[r²SCAN] cubic Hf3N4 (I-43d): softest optical mode frequency at q = 0 (negative if unstable) = 91.56 cm⁻¹
[r²SCAN] monoclinic CsNa2RbTe4Ti (P2): average ε_∞ = 4.066, directionally averaged long-wavelength refractive index = 2.016
[LDA] 1T-Se2Ti (P-3m1): volume per atom = 19.7 Å³ per atom [observed: volume 21.80 Å³/atom (diffraction)]
[MACE-MPA-0 (machine-learned potential)] orthorhombic MnFeB2 (manganese iron boride) (Imm2): Hill shear modulus = 94.36 GPa, Young's modulus (Voigt–Reuss–Hill average) = 240.6 GPa, Hill-averaged Poisson ratio = 0.275, aggregate compressional wave velocity V_P = 6.941 km s⁻¹, aggregate shear-wave velocity V_S = 3.867 km s⁻¹, Debye temperature derived from elastic moduli = 623.0 K
[PBEsol] tetragonal GeHgMgP4Si (I-4): static k value = 14.6
[PET-OMat-S (machine-learned potential)] hexagonal Lu2ZnC (lutetium zinc carbide) (P63/mmc): elastic constant C44 = 22.38 GPa, Hill-averaged Poisson ratio = 0.297, aggregate compressional wave velocity V_P = 3.562 km s⁻¹, aggregate shear-wave velocity V_S = 1.915 km s⁻¹, Debye temperature derived from elastic moduli = 235.5 K
[PBEsol] trigonal Na2PdF6 (sodium palladium fluoride) (P-3m1), at 5 GPa: static k value = 10.6
[r²SCAN] NbMoCN (R3m), at 2.5 GPa: length of lattice vector a = 3.123 Å, c = 15.24 Å, calculated density = 8.317 g cm⁻³, average distance from each atom to its closest neighbor = 2.136 Å, min. C–1NN distance = 2.076 Å, longest C–neighbour distance in the first coordination sphere = 2.185 Å